Calculated properties

According to r2SCAN meta-GGA, WNb2Zr3N6 (Cmmm) has a density of electronic states g(E) within roughly 0.4 eV on either side of the Fermi level of 0.442 states/eV per atom.

According to PBE+D3(BJ), In4TeSeS2 (P3m1) has a B0 of 27 GPa.

According to r2SCAN meta-GGA, W3CsCl9 (P-3) ((0001)-plane biaxial strain: +1.6%, cell clamped out of plane) has a mean nearest-neighbour distance of 2.517 Å, a min. Cs–1NN distance of 3.536 Å and a longest Cs–X distance (X = first-shell neighbor) of 3.536 Å.

According to DFT-LDA, InAl3PAs3 (Pm) has a cell volume per atom of 22.8 Å³/atom.

According to r2SCAN meta-GGA, AlGa5P6 (C222) (under biaxial strain of +2.4% in the (001) plane) has a lattice constant a of 5.588 Å, a b of 16.76 Å, a unit-cell parameter c of 5.340 Å, a crystal density of 3.728 g/cm³, a mean nearest-neighbour distance of 2.383 Å and a min. Ga–1NN distance of 2.382 Å.

At the PBE+D3(BJ) level, InCu (P3m1) shows a cell volume per atom of 18.1 Å³/atom.

According to DFT-LDA, a free-standing 2D crystal of Bi2Te2Se (in-plane εxx = εyy = -0.75%) has a hole conductivity effective mass (directional harmonic mean) of 0.287 m_0, an energy relative to the unstrained structure of 1.120 meV/atom and a mean in-plane stress (σxx + σyy)/2 (negative in compression) of -0.622 N/m.

At the PET-OMAD-S (machine-learned potential) level, InSc4N5 (R-3m) (uniaxial strain ∥ [11-20]: -1%) shows an energy relative to the unstrained structure of 1.264 meV/atom and an applied uniaxial stress (σ > 0 for tension) of -3.587 GPa.

According to DFT (PBE), Mg2GaAlIn2O8 (Pm) (uniaxial strain ∥ [001]: +2%) (remark: doubtful) has a hole conductivity effective mass (directional harmonic mean) of 2.634 m_0.

At the MS2 level, HfAl2SrO6 (P4/mmm) (remark: doubtful: it includes the strain energy of another functional's geometry) shows a formation energy from the elements of -2.97 eV/atom.

At the r2SCAN meta-GGA level, Zn3MnK4F12 (R-3m) shows a highest spin magnetic moment among all atomic sites of 4.610 μ_B.

According to optB88-vdW, Ta2O5 (Pmm2) (applied [001]–[100] shear of +2.25%) has a hole conductivity effective mass (directional harmonic mean) of 1.809 m_0, an energy relative to the unstrained structure of 1.356 meV/atom and a τ_shear of 1.539 GPa.

According to r2SCAN meta-GGA, Al4Ti8CN3 (P-3m1) (under biaxial strain of -1% in the (0001) plane) has a cell volume per atom of 13.1 Å³/atom.

At the revPBE level, Ta2NbCN2 (P-6m2) shows a calculated band gap of 0.00 eV.

According to PBE+D3(BJ), Ga3InTe4 (P3m1) (uniaxial strain ∥ [1-100]: -2%) has a lattice constant a of 4.077 Å, a unit-cell parameter c of 33.67 Å, a crystal density of 5.645 g/cm³, a mean nearest-neighbour distance of 2.619 Å, a min. In–1NN distance of 2.606 Å and a longest In–X distance (X = first-shell neighbor) of 2.810 Å.

At the HSE06@PBE level, HfZrS4 (Pmmn) shows a calculated band gap of 1.81 eV.

According to DFT (PBEsol), Sn3N4 (P31c) has a cell volume per atom of 16.9 Å³/atom.

At the DFT (PBE) level, Ge2Si3 (R3m) shows a formation energy from the elements of 0.02 eV/atom.

According to vdW-DF, SnCa2GeF8 (P4mm) has a calculated band gap of 3.96 eV.

According to DFT (PBEsol), Al3Ag (Pm-3m) (remark: without LO-TO splitting) has a highest optical phonon frequency at Γ of 287 cm⁻¹.

At the Stillinger-Weber (force field) level, wurtzite CdS (P63mc) (under biaxial strain of -1% in the (10-10) plane) shows an energy relative to the unstrained structure of 2.102 meV/atom and a mean biaxial stress (tension positive) of -1.369 GPa.

At the r2SCAN meta-GGA level, B2AsSb (P-4m2) shows a frequency of the lowest Γ-point optical mode (negative values denote imaginary frequencies) of 161.2 cm⁻¹.

At the SevenNet-0 (machine-learned potential) level, Ni3Pt (C2/m) (uniaxial strain ∥ [010]: -1%) shows a cell volume per atom of 12.2 Å³/atom.

At the PBE+D3(BJ) level, Sn3S2Se4 (R3) (under 1.5 GPa pressure) (remark: without LO-TO splitting) shows a highest optical phonon frequency at Γ of 297 cm⁻¹.

According to PET-OMAD-S (machine-learned potential), NiTa3Si4 (Pm) (under biaxial strain of -1.5% in the (001) plane) has a cell volume per atom of 14.2 Å³/atom.

According to DFT (PBE), hexagonal WC (P-6m2) has a cell volume per atom of 10.5 Å³/atom. In experiments on it, the volume is 10.38 Å³/atom (diffraction).

According to PET-OMat-S (machine-learned potential), GeSi2 (Cm) (under biaxial strain of +1.5% in the (001) plane) has an energy relative to the unstrained structure of 4.331 meV/atom and a mean biaxial stress (tension positive) of 2.156 GPa.

According to CHGNet 0.3.0 (machine-learned potential), ZnCd3S4 (P-43m) (at the lattice parameters of Cd3ZnSe4) has a shear modulus (VRH average) of 13.54 GPa, an isotropic Young's modulus in the Voigt–Reuss–Hill (VRH) scheme of 36.11 GPa, an elastic tensor component C11 of 49.58 GPa, an elastic tensor component C12 of 29.50 GPa, an elastic tensor component C44 of 16.53 GPa and a Poisson's ratio (Voigt–Reuss–Hill average) of 0.334.

According to DFT (PBEsol), low cristobalite (SiO2) (under biaxial strain of +1.2% in the (001) plane) has a calculated band gap of 5.51 eV. In experiments on unstrained SiO2 (quartz, P3121), the band gap is 9.0 eV (approximate).

According to r2SCAN0, ZnSiN2 (P3m1) (under 3 GPa pressure) has a calculated band gap of 2.93 eV.

At the DFT (PBE) level, GaIn2Sb3 (I-4m2) shows a cell volume per atom of 34.3 Å³/atom.

According to DFT (PBE), Nb (Im-3m) (under biaxial strain of -1.5% in the (001) plane) has a cell volume per atom of 17.8 Å³/atom. In experiments on unstrained Nb (Im-3m), the volume is 18.07 Å³/atom (diffraction).